DFT-PBE predicts that LuSbO4 (Cmmm, No. 65) has a net spin moment of 0.00 μ_B/atom. DFT-r2SCAN gives Li2AgAuO4 (P42/mnm, No. 136) a net spin moment of 0.00 μ_B/atom. DFT-HSE06 gives Pb2SnF6 (Cm, No. 8) a theoretical minimum direct energy gap of 4.28 eV. LAK predicts that KMgAlP2 (Cccm, No. 66) has a theoretical minimum direct energy gap of 2.58 eV. DFT-r2SCAN gives RbSiON (Iba2, No. 45) a volume of 14.9 Å^3/atom. r2SCAN+rVV10 with independent particles and HSE06's gap gives vacancy-ordered double perovskite K2PdBr6 (gap: HSE06, wavelength: 589, thickness: 500) an ε∞ (IPA) of 5.61. DFT-r2SCAN gives NaCuMn2O6 (P63/mcm, No. 193) a largest atom-resolved magnetic moment of 2.54 μB, a μ_0M_s of 0.00 T and an energy of the lowest non-ferromagnetic order relative to the ferromagnetic state of -81 meV per magnetic atom. DFT-r2SCAN gives Li2V7O9 (C2/m) a net spin moment of 0.00 μ_B/atom. r2SCAN+rVV10 gives PdAl2S4 (P21/c, No. 14) a volume of 20.9 Å^3/atom. DFT-PBE predicts that LiVWO6 (Ama2, No. 40) has a volume of 37.0 Å^3/atom. DFT-r2SCAN predicts that TaVCo (Cmcm, No. 63) has a net spin moment of 0.00 μ_B/atom. Experiment gives Na3PS4 (P-421c) a band gap of 4.05 eV (powder, UV-vis diffuse reflectance). DFT-HSE06 gives Na3PS4 (P-43m, No. 215) a theoretical energy band gap of 4.36 eV. In experiments on RbCuZrS3 (Cmcm), the band gap is 1.44 eV (diffuse reflectance). DFT-HSE06 gives RbCuZrS3 (Cmmm, No. 65) a theoretical minimum direct energy gap of 1.35 eV. r2SCAN+U predicts that CdMnO2 (P3m1, No. 156) has a ρ_calc of 5.59 g cm⁻³ and an E_compound − E_competing phases of 65 meV atom⁻¹. DFT-HSE06 predicts that LaAlTeO6 (P312, No. 149) has a net spin moment of 0.00 μ_B/atom. When CuFeS2 (phase not stated) is measured, the density is 4.2 g/cm³ (tetragonal). DFT-r2SCAN gives CuFeS2 (P-1, No. 2) a ρ_calc of 4.17 g cm⁻³ and a cohesive energy of 4.09 eV per atom. DFT-r2SCAN predicts that Ca2MnTe3 (P-3m1, No. 164) has a net spin moment of 0.00 μ_B/atom. r2SCAN+rVV10 gives LaNI (C2/m) an incompressibility of 33 GPa. r2SCAN+rVV10 predicts that BaAuBi (F-43m, No. 216) has a ρ_calc of 9.13 g cm⁻³, an E_compound − E_competing phases of 167 meV atom⁻¹, a cohesive energy of 3.61 eV per atom and an electronic density of states at the Fermi level N(EF) of 0.02 per eV per atom. r2SCAN+U gives Na4Co5O9 (C2/m, No. 12) a largest atom-resolved magnetic moment of 2.30 μB and a spin polarization ratio at the Fermi energy (absolute value) of 100 %. r2SCAN+rVV10 predicts that SrBiO2Cl (Cmmm, No. 65) has a ρ_calc of 6.05 g cm⁻³, an E_compound − E_competing phases of 34 meV atom⁻¹ and a cohesive energy of 4.56 eV per atom. DFT-r2SCAN gives LiMn2ReO6 (R3, No. 146) a formation energy of -1.96 eV per atom. r2SCAN+U predicts that Li3Co2VO6 (C2, No. 5) has a largest atom-resolved magnetic moment of 2.57 μB, a μ_0M_s of 0.00 T and an energy of the lowest non-ferromagnetic order relative to the ferromagnetic state of -2 meV per magnetic atom. DFT-PBE predicts that Cs3AcCl6 (R-3c) has a volume of 45.3 Å^3/atom.